Simulation summary

CdAlSbSe in #160 / HSE06 / net magnetization: 0.00 Bohr magnetons per atom
Fe₆Zn₂C in #123 / r2SCAN+DMFT at 600 K with a fixed double counting, paramagnetic, with an assumed rate for phonons / DMFT resistivity at 600 K: 117 μΩ cm / thermopower at 600 K from DMFT: 0.0 μV/K
BaCdSbF in #129 / HSEsol / static dielectric constant ε0: 17.6
BaPt₂O₆ in #162 / r2SCAN / net magnetization: 0.00 Bohr magnetons per atom
Sc₃ZnN in #221 / r2SCAN / net magnetization: 0.00 Bohr magnetons per atom
Mg₂GeSiN₄ in #7 / r2SCAN / E_form: -1.05 eV/atom
Hf3AlC in Cmcm / Eliashberg theory (on r2SCAN's linear response, with PBEsol's spin-orbit correction) / Sommerfeld coefficient γ (r2SCAN, SOC-corrected where applicable): 7.77 mJ/(mol K²) / anisotropic Eliashberg Tc (r2SCAN, with any spin-orbit correction): 0.2 K / electron-phonon coupling constant λ: 0.37 / Tc (iso. Eliashberg, r2SCAN, incl. any SOC correction): 0.2 K / intrinsic London penetration depth from r²SCAN, with any correction for spin-orbit coupling: 57 nm / ξ0 (clean limit, r2SCAN + any SOC correction): 2887 nm
CaHf3N4 in P63/mmc / r2SCAN / net magnetization: 0.00 Bohr magnetons per atom
Ag₂HgSiSe₂S₂ in #31, (1 2 0) face / r2SCAN / E_surf: 0.19 J m-2
Er₂Ni₂Sn in #127 / r2SCAN / bulk modulus B0: 98 GPa
Zn₂SiO₄-II / r2SCAN / V/N: 11.3 A^3/atom; vs experimental value: Zn2SiO4 (R-3): volume = 12.42 Å³/atom (diffraction)
Nd₃TmO₆ in #148 / HSE06 (remark: 4f levels left out) / computed band gap: 5.52 eV
Ag2GaBS4 in I-4 / Boltzmann equation in r2SCAN / off-diagonal fraction κOD/κL at 300 K (BTE, r2SCAN): 15.00 % / ratio of largest to smallest principal lattice thermal conductivity at 300 K from the phonon Boltzmann equation at the r²SCAN level: 1.32 / worst-direction phonon thermal conductivity kph at 300 K (Boltzmann transport, r2SCAN): 0.77 W/m-K / mean relative spectral width of the phonon modes at 300 K from Boltzmann transport theory at the r²SCAN level: 3.60 % / mean κ_lat at T = 300 K obtained by solving the phonon Boltzmann equation with r2SCAN force constants: 0.93 W/m-K
α-Ge₃N₄ / G0W0 with the Wannier-Mott model (from r2SCAN) (remark: with the binding by the Wannier-Mott model) / computed G0W0+BSE optical gap: 3.96 eV / energy of the lowest-lying direct excitonic state at the G₀W₀+BSE level: 4.01 eV
Ba₃Cu₄As₄ in #12, (8 0 -1) face / r2SCAN / electron work function: 3.32 eV
Cr23C6-type Fe₂₃B₆ in #225 / r2SCAN / computed band gap: 0.00 eV